First-principles data

Experiment gives ZrN (Fm-3m) a volume of 11.99 Å³/atom (diffraction). Calculations on B1 zirconium nitride with GGA-PBEsol yield a V/N of 11.8 Å³/atom. With revPBE, we obtain for Ta8Nb2C5 (space group C2/m) (+4.5% uniaxial strain along [100]) a computed energy gap of 0.00 eV. Calculations on orthorhombic Te2V2O9 (space group Fdd2, orthorhombic) (under biaxial strain of +3% in the (001) plane, other dimensions fixed) with GGA-PBEsol yield a mean NN distance of 1.784 angstrom, a d_min(Te–first shell) of 1.888 angstrom and a maximum distance from Te to its first-shell neighbors of 1.946 angstrom. Calculations on monoclinic W4S3Se4Te (space group Cm, monoclinic) (under uniaxial strain of -1.6% in the [010] direction) with r2SCAN+rVV10 yield a computed smallest valence-to-conduction band gap at the same k-point of 1.337 eV. Calculations on trigonal Cu2ScAlO4 (space group P-3m1, trigonal) with GGA-PBEsol yield a C33 of 476.5 GPa and a C44 of 25.91 GPa. With WC, we obtain for TaW6 (space group I4/mmm) (+1.5% biaxial strain in the (001) plane) a computed energy gap of 0.00 eV. With RPBE, we obtain for tetragonal TiTaCoAl5 (space group P4/mmm, tetragonal) an average DOS within approximately ±0.2 eV of the Fermi level of 0.615 states/eV per atom. Experiment gives NaCl (Fm-3m) an electronic permittivity of 2.34. Experiment gives NaCl (phase not stated) a refractive index of 1.544 (at 530 nm, 298 K, wavelength approximate). Calculations on hexagonal sodium chloride (space group P63/mmc, hexagonal) with GGA-PBE yield a mean clamped-ion dielectric constant of 2.470, an orientationally averaged refractive index in the long-wavelength limit of 1.572 and an extraordinary minus ordinary refractive index of 0.019.